DFT results

- rock-salt BaTe in Fm-3m: PET-OMAD-S (machine-learned potential) compression modulus 30 GPa [lab value: bulk modulus = 29.4 GPa (high-pressure x-ray diffraction)]
- zinc-blende BP in F-43m, at 10 GPa: DFT (PBEsol) VRH shear modulus G 175.0 GPa, polycrystalline Young's modulus (Hill) 409.1 GPa, C11 390.0 GPa, C12 113.8 GPa, C44 205.0 GPa [lab value: BP (F-43m) at ambient pressure: shear modulus = 136 GPa, Young's modulus = 324 GPa, C11 = 354 GPa (single crystal, picosecond interferometry at room temperature), C12 = 100 GPa (293 K); BP (zincblende, F-43m) at ambient pressure: C44 = 160 GPa (298 K, Brillouin scattering)]
- antifluorite Na2Se in Fm-3m, #225, at 2 GPa: DFT (PBE) (remark: doubtful) mh* (harmonic average over directions) 0.763 m0
- WC-type TaN: r2SCAN+SOC D(E) averaged from about 0.2 eV below to about 0.2 eV above EF 0.017 states/eV per atom
- orthorhombic VAlB in Cmcm, #63: PET-OMAD-S (machine-learned potential) compression modulus 181 GPa
- cubic KNa3H4 in Pm-3m, #221: DFT (r2SCAN) average volume per atom 16 Å³ per atom
- hexagonal Li3P in P63/mmc, #194, +1% biaxial strain in the (0001) plane: PET-OMat-S (machine-learned potential) lowest optical phonon frequency at Γ (imaginary shown as negative) 120.6 1/cm
- B1 NbC, +0.8% biaxial strain in the (111) plane: AM05 D(E) averaged from about 0.2 eV below to about 0.2 eV above EF 0.367 states/eV per atom, Fermi-surface average of vF 7.982 10⁵ m/s, directionally averaged bare plasma frequency 7.456 eV, unscreened plasma energy in the basal plane 7.407 eV, Drude ħω_p (c-axis component) 7.553 eV, ⟨ρλ⟩ (orientational average) 7.165 10⁻¹⁶ Ω m²
- hawleyite (CdS), +0.75% biaxial strain in the (110) plane: MACE-MPA-0 (machine-learned potential) average volume per atom 27 Å³ per atom [lab value: unstrained CdS (F-43m): volume = 24.81 Å³/atom (diffraction)]
- monoclinic GaAl2PSb2 in Cm, #8, on the lattice of GaAl2AsSb2: DFT (PBEsol) (remark: doubtful) mh* (harmonic average over directions) 0.150 m0
- rock-salt SrS in Fm-3m, #225, -1.5% biaxial strain in the (001) plane: SevenNet-0 (machine-learned potential) average volume per atom 27 Å³ per atom [lab value: unstrained SrS (Fm-3m): volume = 27.26 Å³/atom (diffraction)]
- tetragonal TiNbC2 in P4/mmm, #123, 1 + 1 superlattice: PET-OMat-S (machine-learned potential) average volume per atom 11 Å³ per atom